Simulation summary

## Li4K2AsSb [Pmm2, No. 25]
DFT (PBEsol) results
atomic volume: 24.8 Å³ per atom

## Zr4BN3 [Pm-3m, No. 221]
HSE06 hybrid DFT results
atomic volume: 12.4 Å³ per atom

## Ta4NbTiC6 [C2/m, No. 12]
DFT (PBEsol) results
atomic volume: 10.8 Å³ per atom

## InAuAgBS4 [I-4, No. 82]
HSE06 hybrid DFT results
atomic volume: 20.1 Å³ per atom

## B7P2Bi3Sb2 [R3m, No. 160], at 5 GPa
r2SCAN meta-GGA results
atomic volume: 16.5 Å³ per atom

## InCsSe2 [C2/c, No. 15]
r²SCAN+SOC results
atomic volume: 38.5 Å³ per atom

## W3Ta2Hf [Cmm2, No. 35]
HSE06 hybrid DFT results
atomic volume: 17.4 Å³ per atom

## Co4W2NbZrTa4 [Amm2, No. 38], (001) in-plane biaxial strain of +1.5%
PET-OMAD-S (machine-learned potential) results
atomic volume: 15.1 Å³ per atom

## AgCa2Ba [P4/mmm, No. 123]
r2SCAN meta-GGA results
atomic volume: 37.8 Å³ per atom

## InGaY4Sb6 [Cm]
r2SCAN meta-GGA results
atomic volume: 35.0 Å³ per atom

## KNaMg2Si4O10F2 [C2/m]
B3LYP results
atomic volume: 12.5 Å³ per atom
lab value: volume = 12.02 Å³/atom (diffraction)

## PdPtFeTa [I-4m2, No. 119]
DFT-LDA results
atomic volume: 14.0 Å³ per atom

## Zn3Be3Te4Se2 [P1, No. 1]
HSE06 hybrid DFT results
atomic volume: 23.7 Å³ per atom

## ordered Sn0.1Ge0.9 [Cm, No. 8]
r²SCAN+rVV10 results
atomic volume: 23.7 Å³ per atom

## NbTiSi2 [Pmc21, No. 26]
TPSS results
atomic volume: 15.0 Å³ per atom

## Ag2RuSc3 [P4/mmm, No. 123]
r2SCAN meta-GGA results
atomic volume: 18.7 Å³ per atom

## AsNO [Cc]
optB86b-vdW results
atomic volume: 15.0 Å³ per atom

## Au2CaBaP2 [C2/m, No. 12]
PET-OMAD-S (machine-learned potential) results
atomic volume: 22.4 Å³ per atom

## Zn2CdMgTe4 [Amm2, No. 38]
MACE-MPA-0 (machine-learned potential) results
atomic volume: 32.7 Å³ per atom

## In2Te5 [I4/m, No. 87], (001) in-plane biaxial strain of -1.5%
r2SCAN meta-GGA results
atomic volume: 35.2 Å³ per atom
lab value: unstrained In2Te5 (C2/c): volume = 35.19 Å³/atom (diffraction)

## Mg2GeZn2O5 [R3m, No. 160]
DFT-LDA results
atomic volume: 12.3 Å³ per atom

## wurtzite ZnO [P63mc]
PET-OMat-S+D3(BJ) (machine-learned potential) results
atomic volume: 12.1 Å³ per atom
lab value: volume = 11.90 Å³/atom (293 K, diffraction)

## zinc-blende BAs, at 12 GPa
AFQMC results
atomic volume: 12.7 Å³ per atom
lab value: BAs (F-43m) at ambient pressure: volume = 13.63 Å³/atom (diffraction)

## IrTeBr [P3m1, No. 156]
HSE06+D3(BJ) results
atomic volume: 23.6 Å³ per atom